- ZrHfN2 in Fdd2, orthorhombic: LDA (remark: doubtful: it includes the strain energy of another functional's geometry) energy relative to the P-6m2 ordering 1.029 meV atom⁻¹
- Sn3PbO4, sheet, +1.6% uniaxial strain in its plane, at right angles to a shortest lattice vector, other dimensions held: PBEsol (remark: doubtful) conduction band minimum below the vacuum level 2.78 eV
- Sn2Si4CGe5 in Cm, monoclinic, 4 GPa: r2SCAN longest Sn bond length in the first coordination shell 2.243 Å, relative volume variation -4.471 %
- SrTiO3 in Amm2, +0.8% uniaxial strain along [100]: r2SCAN atomic volume 12.0 Å³/atom; vs lab value: unstrained SrTiO3 (Pm-3m): volume = 11.91 Å³/atom (diffraction)
- CuAuNa2O4 in Amm2, orthorhombic: PBEsol crystal density 5.448 g/cm3, b-axis length 3.647 Å, unit-cell edge length c 10.97 Å, mean distance between the Na site and its first-shell neighbors 2.580 Å
- In2Ga2PAs3 in R3m: PET-OMat-S (machine-learned potential) atomic volume 26.0 Å³/atom
- In6HgAg in P-6m2, hexagonal: PET-MAD-S 1.6 (machine-learned potential) (remark: doubtful: it relaxed to a cell whose proportions differ from the given one's by over 8%) ΔH_f 0.05 eV/atom
- NiCdCl4 in I-4, tetragonal: PBEsol D(E) averaged from about 0.2 eV below to about 0.2 eV above E_F 0.843 states/eV per atom, spin polarisation near the Fermi level -99.99 %, largest local magnetic moment (spin contribution) 1.412 Bohr magnetons